Hf3ScTi4P4 (I4mm) | MACE-MPA-0 (machine-learned potential) | ΔEf -1.14 eV atom⁻¹
BeZn4S3Te2 (R3m), +2% biaxial (10-10) strain at constant perpendicular cell length | r²SCAN+D3(BJ)-ATM | strain energy Es 8.311 meV per atom | average in-plane normal stress (+ tensile, − compressive) 2.918 GPa
TiSi3C4 (P3m1), +0.8% [1-100] uniaxial strain | M08-HX | calculated band gap 3.76 eV
Ti2NAs (R3m) | r2SCAN meta-GGA | lattice constant a 3.174 Å | unit-cell parameter c 17.63 Å | ρ 5.979 g/cm3 | average nearest-neighbor distance 2.243 Å
GeSb2S2Te2 (R3m) | rVV10 | Hill shear modulus 20.85 GPa | VRH-averaged elastic modulus E 52.56 GPa | C11 82.82 GPa | C12 26.87 GPa | C13 24.06 GPa | C33 38.24 GPa
InGa2N2As (P3m1), P = 5 GPa | r2SCAN meta-GGA | lowest zone-centre optic mode frequency (negative when imaginary) 57.05 1/cm
MgAt2 (P4_2/nmc) | rVV10 | cell volume per atom 43.3 Å3/atom
yttrium indate (YInO3) (Pnma) | DFT (PBEsol) (remark: without LO-TO splitting) | highest optical phonon frequency at Γ 613 1/cm; vs measured: YInO3 (P63cm): highest zone-centre phonon = 611 cm⁻¹ (powder, 295 K, Raman)
monoclinic calcium dicarbide-II | r2SCAN meta-GGA | bulk modulus B0 56 GPa; vs measured: CaC2 (CaC2-I, tetragonal, I4/mmm): bulk modulus = 62 GPa (powder, in situ high-pressure XRD)
BaMg2SeS2 (Immm), under uniaxial strain of +3% in the [001] direction, other dimensions fixed | DFT (PBEsol) | strain energy Es 6.277 meV per atom | uniaxial normal stress (compression negative) 2.737 GPa
TiVGe (I4/mmm) | r²SCAN-L (remark: doubtful: it includes the strain energy of another functional's geometry) | ΔEf -0.56 eV atom⁻¹
aurous iodide (AuI) (P-3m1) | rVV10 (remark: without LO-TO splitting) | highest optical phonon frequency at Γ 111 1/cm
Mo3In (Cmmm) | DFT (PBEsol) | lowest zone-centre optic mode frequency (negative when imaginary) -50.32 1/cm
ZrSnPtS6 (P3m1), applied [1-100]–[0001] shear of +2.25% | DD-r²SCANH | calculated minimum direct band gap 2.041 eV
strontium monoaluminate (SrAl2O4) (C2), (010) biaxial strain, ε = +0.75% | DFT (PBEsol) (remark: without LO-TO splitting) | highest optical phonon frequency at Γ 892 1/cm
ordered Mg0.5Cd0.5Se (P-4m2), (001) biaxial strain, ε = -3.6% | DFT (PBEsol) | cell volume per atom 26.5 Å3/atom
In3GaTeSe2S (Cm) | HSE06+D3(BJ) | ΔEf -0.53 eV atom⁻¹
GaClBrI (P21/m) | HSE06+D3 (remark: without LO-TO splitting) | highest optical phonon frequency at Γ 409 1/cm
CsKIn2O2 (Cm) | r2SCAN meta-GGA (remark: without LO-TO splitting) | highest optical phonon frequency at Γ 398 1/cm
strontium hafnium oxide (SrHfO3) (R-3) | MS0 | cell volume per atom 14.8 Å3/atom
SrNiSeO6 (P312), in the unit cell of SrNiTeO6 | HSE06 hybrid DFT | calculated band gap 2.88 eV
KInO2 (R-3m) | PBEsol+D4 (remark: without LO-TO splitting) | highest optical phonon frequency at Γ 474 1/cm
Ti4AgC2Sb (P-6m2) | LAK (remark: doubtful: it includes the strain energy of another functional's geometry) | ΔEf -0.54 eV atom⁻¹
RuAu3 (Pm-3m), in the unit cell of RuPt3 | BEEF-vdW (remark: without LO-TO splitting) | highest optical phonon frequency at Γ 210 1/cm